With r²SCAN, we obtain for rhombohedral TiLa2CaO6 [R-3] a volume per atom of 14 Å^3/atom.
With r²SCAN+rVV10, we obtain for hexagonal Ir3ThB2 [P6/mmm] a volume per atom of 14 Å^3/atom. When it is measured, the volume is 13.84 Å³/atom (diffraction).
With r²SCAN, we obtain for orthorhombic PtIrSi [Pnma] a volume per atom of 15 Å^3/atom.
Calculations on rhombohedral Al3Li2AsO8 [R-3m] with r²SCAN yield a volume per atom of 9 Å^3/atom.
Calculations on trigonal Bi2CaO6 [P-31m] with r²SCAN+rVV10 yield a volume per atom of 15 Å^3/atom.
Calculations on tetragonal Ru2CaP2 [I4/mmm] with r²SCAN yield a volume per atom of 16 Å^3/atom.
With r²SCAN, we obtain for tetragonal BeNb4As [P4/mcc] a volume per atom of 16 Å^3/atom.
Calculations on orthorhombic Li3SiBO5 [Pna21] with r²SCAN yield a volume per atom of 9 Å^3/atom.
With r²SCAN, we obtain for tetragonal Ni8Y3 [P-4m2] a volume per atom of 16 Å^3/atom.
Calculations on tetragonal Ta5TiS [P4/nmm] with r²SCAN+rVV10 yield a volume per atom of 17 Å^3/atom.
Calculations on tetragonal RuLaP [P4/nmm] with r²SCAN+rVV10 yield a volume per atom of 22 Å^3/atom.
Calculations on tetragonal BiPd2Lu5 [I4/mcm] with r²SCAN yield a volume per atom of 24 Å^3/atom.
With r²SCAN, we obtain for rhombohedral Ba4KB3N6 [R-3m] a volume per atom of 19 Å^3/atom.
With r²SCAN+rVV10, we obtain for CuFe2S6 [P21/c] a volume per atom of 14 Å^3/atom.
With r²SCAN, we obtain for BaSnN2 [I-42d] a volume per atom of 19 Å^3/atom.
With BEEF-vdW, we obtain for tetragonal Pd6LaCa [P4/mmm] a volume per atom of 19 Å^3/atom.
With r²SCAN, we obtain for SnICl [P63mc] a volume per atom of 37 Å^3/atom.
With r²SCAN+rVV10, we obtain for monoclinic FeAsP3 [P21] a volume per atom of 15 Å^3/atom.
With r²SCAN, we obtain for rhombohedral RbTaB2O6 [R-3m] a volume per atom of 13 Å^3/atom.
With r²SCAN, we obtain for hP16-tungsten triboride a volume per atom of 9 Å^3/atom.
With r²SCAN+rVV10, we obtain for hexagonal lithium strontium orthophosphate a volume per atom of 13 Å^3/atom.
Calculations on orthorhombic BiLiO2 [Ibam] with r²SCAN+rVV10 yield a volume per atom of 14 Å^3/atom. As measured, it has a volume of 14.51 Å³/atom (diffraction).
Calculations on 1T-zirconium(IV) telluride [P-3m1] with r²SCAN+rVV10 yield a volume per atom of 31 Å^3/atom.
Calculations on tetragonal Ga4Pt3LiCs2 [I4/mmm] with GGA-PBE yield a volume per atom of 30 Å^3/atom.